Simulation summary

When unstrained GaP (zinc blende, F-43m) is measured, the highest zone-centre phonon is 367.3 cm⁻¹ (300 K, Raman scattering).
Task: estimate the PBEsol result for gallium(III) phosphide (#216) (lattice parameters set to InP values) (remark: without LO-TO splitting).
Answer: top zone-centre optical mode 276 cm⁻¹

Task: estimate the PBEsol result for GeSiO4 (P2) (-0.5% uniaxial strain along [001]) (remark: without LO-TO splitting).
Answer: top zone-centre optical mode 1088 cm⁻¹

Task: estimate the PBEsol result for intermetallic PtNi3Al4 (#123) (+1.6% biaxial strain parallel to (001)) (remark: doubtful: it includes the strain energy of another functional's geometry).
Answer: strain energy E_s 3.601 meV atom⁻¹

As measured, Sr2CrO4 (Pna21) has a volume of 14.80 Å³/atom (diffraction).
Q: What does LDA give for alpha-Sr2CrO4 (#139)?
A: The atomic volume is 12.3 Å3/atom.

Task: estimate the PET-OMat-S (machine-learned potential) result for the zirconium tungsten carbide ZrWC2 (#187).
Answer: lowest Γ-point phonon frequency excluding acoustic modes (imaginary reported as negative) 138.9 cm⁻¹

Task: estimate the PBEsol result for beta-trisilicon tetranitride (#176) (initial structure: P63) (remark: doubtful: it includes the strain energy of another functional's geometry).
Answer: energy per atom referenced to the P63/m structure -0.02 meV atom⁻¹

Task: estimate the PBE+D3(BJ) result for LiBSeTe (#25).
Answer: density of states within about 0.2 eV of the Fermi energy 0.159 states/eV per atom and average v_F 3.682 10⁵ m/s

Measurements on LiTaO3 (R3c) find a volume of 10.57 Å³/atom (293 K, diffraction).
Task: estimate the PBE result for lithium metatantalate (#127).
Answer: atomic volume 11.6 Å3/atom

When Fe3Pd (Pm-3m) is measured, the volume is 13.91 Å³/atom (diffraction).
Q: What does PBEsol give for L12 Fe3Pd (Pm-3m) (spins ferromagnetic)?
A: The atomic volume is 12.3 Å3/atom.

As measured, Rh (Fm-3m) has a bulk modulus of 270.4 GPa (298 K, isothermal).
Task: estimate the SevenNet-l3i5 (machine-learned potential) result for fcc metallic rhodium.
Answer: bulk modulus K 269 GPa

In the lab, HfS2 (P-3m1) shows a band gap of 2.01 eV (CdI2-type layered hexagonal, single crystal, 300 K, optical absorption).
Task: estimate the LDA result for CdI2-type hafnium disulphide.
Answer: theoretical electronic band gap 0.69 eV

Q: What does PBEsol give for intermetallic AuZn2 (#139) (uniaxial strain ε = +1.5% along [110])?
A: The lowest Γ-point phonon frequency excluding acoustic modes (imaginary reported as negative) is 105.5 cm⁻¹.

Q: What does r2SCAN give for Hf3GeO8 (#123)?
A: The theoretical smallest direct gap is 0.606 eV.

Task: estimate the PET-OMAD-S (machine-learned potential) result for the tantalum tungsten platinum silicide Ta2WPtSi4 (#6) ([010] axis strained by +1.5%, remaining dimensions unchanged).
Answer: strain energy E_s 2.923 meV atom⁻¹ and axial stress under uniaxial loading (tensile positive) 4.004 GPa

Task: estimate the MACE-MPA-0 (machine-learned potential) result for Co2Cu3 (R-3m) (+3% biaxial strain in the (0001) plane).
Answer: atomic volume 12.0 Å3/atom

Task: estimate the GW (G0W0@LDA) result for aluminium tantalate (#65) (+2% biaxial strain parallel to (100)).
Answer: theoretical electronic band gap 3.76 eV

Task: estimate the PBEsol result for the zirconium vanadium silicide ZrVSi2 (#26) (lattice parameters set to ZrTiSi2 values).
Answer: density of states within about 0.2 eV of the Fermi energy 0.701 states/eV per atom

Task: estimate the PBE result for the hafnium zirconium nitride HfZr3N4 (#65) (+0.8% biaxial strain parallel to (010)).
Answer: atomic volume 12.2 Å3/atom

Task: estimate the SevenNet-l3i5 (machine-learned potential) result for tin(IV) sulfide (#122) (remark: doubtful: it relaxed to a cell whose proportions differ from the given one's by over 8%).
Answer: atomic volume 31.4 Å3/atom

Q: What does MACE-MPA-0 (machine-learned potential) give for MgCdZn2O4 (Pm) (remark: without LO-TO splitting)?
A: The top zone-centre optical mode is 633 cm⁻¹.

Task: estimate the PBE result for the tungsten molybdenum oxide WMoO6 (#225) (uniaxial strain ε = +1% along [111]).
Answer: atomic volume 14.0 Å3/atom

Task: estimate the PBE+D3(BJ) result for Al4TeSeS2 (#156).
Answer: atomic volume 24.2 Å3/atom

Task: estimate the PET-OMAD-S (machine-learned potential) result for MgCdTe2 (I-42d).
Answer: atomic volume 33.8 Å3/atom

Q: What does PET-OMAD-S (machine-learned potential) give for InGaPSb (P3m1) (+0.8% biaxial strain in the (0001) plane)?
A: The strain energy E_s is 0.989 meV atom⁻¹ and the average of the two in-plane principal stresses (tension taken as positive) is 0.734 GPa.